1. CuHSe (Ama2, No. 40): PET-OMAD-S (machine-learned potential) volume 14.2 Å3/atom
2. K₂ZrTaS₆ (Fm3̄m, No. 225): DFT-r2SCAN νH 0.277, polycrystalline longitudinal sound velocity 5.918 km s⁻¹, transverse elastic wave velocity in the polycrystal 3.284 km s⁻¹, ΘD (elastic) 377.2 K
3. Ta₂In₃ (P4/m, No. 83): DFT-HSE06 volume 19.9 Å3/atom
4. elemental chlorine (P2₁/c, No. 14): PBEsol+D3 computed energy band gap 2.04 eV
5. Ga₆P₂AsSb₃ (P3m1, No. 156): SevenNet-l3i5 (machine-learned potential) (remark: without LO-TO splitting) highest phonon wavenumber at q = 0 (without LO–TO splitting) 326 cm-1
6. UNiSn₅ (P4/mmm, No. 123): PET-OMat-S (machine-learned potential) (remark: without LO-TO splitting) highest phonon wavenumber at q = 0 (without LO–TO splitting) 151 cm-1
7. Pb2SSe, sheet: WC (remark: doubtful: it includes the strain energy of another functional's geometry) formation energy -0.44 eV atom⁻¹
8. Bi₂Sb₂Se₃Te₃ (Imm2, No. 44): DFT-PBEsol DOS within ~0.2 eV of EF 0.619 states/eV per atom
9. spinel CdIn2O4 (Fd-3m), at 8 GPa: DFT-HSE06 computed energy band gap 2.76 eV
10. Tl₂Cu₂ZrSe₄ (C2/m, No. 12): DFT-HSE06 volume 23.8 Å3/atom
11. Hf2FeCo2 (Immm): DFT-r2SCAN net spin moment 0.64 μB/atom
12. MgBe₄SSe₄ (R3m, No. 160): DFT-PBEsol formation energy -0.86 eV atom⁻¹
13. Fe₃Ge (Pm3̄m, No. 221), uniaxial strain ∥ [001]: -2%: WC DOS within ~0.2 eV of EF 0.778 states/eV per atom, average band velocity magnitude at EF 2.308 10⁵ m/s, spin polarisation near the Fermi level -60.39 %, largest local magnetic moment (spin contribution) 2.179 Bohr magnetons; vs lab value: unstrained Fe3Ge (Pm-3m): ordered moment 2.2 μB (for Fe, by magnetisation measurements)
14. Pb₃Zn₂S₂Te₃ (Imm2, No. 44): DFT-HSE06 computed energy band gap 0.58 eV
15. NbV₂P (Cmcm, No. 63), under biaxial strain of -3% in the (001) plane: DFT-PBEsol DOS within ~0.2 eV of EF 0.583 states/eV per atom, strain energy 32.33 meV/atom, mean in-plane normal stress in the tension-positive convention -13.05 GPa
16. UCuAs₂ (P4/nmm, No. 129), under biaxial strain of +0.5% in the (001) plane: DFT-r2SCAN DOS within ~0.2 eV of EF 0.685 states/eV per atom, spin polarisation near the Fermi level 79.47 %, strain energy 0.572 meV/atom, mean in-plane normal stress in the tension-positive convention 0.904 GPa